First-principles data

| Formula | Symmetry | Case | Functional | Calculated energy band gap [eV] | experiment |
|---|---|---|---|---|---|
| CsRbSnCl₆ | F4̄3m | - | HSE | 3.94 | - |
| Pt₄S₃Se₅ | P3m1 | - | optB88-vdW | 0.00 | - |
| SnPtS₄ | P2/m | cell parameters taken from TiPtS₄ | r2SCAN+rVV10 | 1.20 | - |
| GaAl₂N₃ | P3m1 | P3m1 ordered phase, 17% dissimilar pairs | GGA-PBE | 2.96 | GaAl2N3 (alloy, P63mc): band gap 4.87 eV (film, optical transmittance and reflectance) |
| YSc₂In₃N₆ | Imm2 | - | HSE | 1.58 | - |
| Cd₃ZnTe₂Se₂ | Cmm2 | +1.5% uniaxial strain parallel to [010] | revPBE+D3 | 0.77 | - |
| Ge₂ZrTiO₆ | Pmm2 | external pressure of 12 GPa | HSE03 | 2.10 | - |
| WSSe | Pm | -3.6% equibiaxial strain in (001) | GFN1-xTB (tight binding) | 1.12 | WSSe (P3m1): optical gap 1.84 eV (film, 1 layer, photoluminescence band centre) |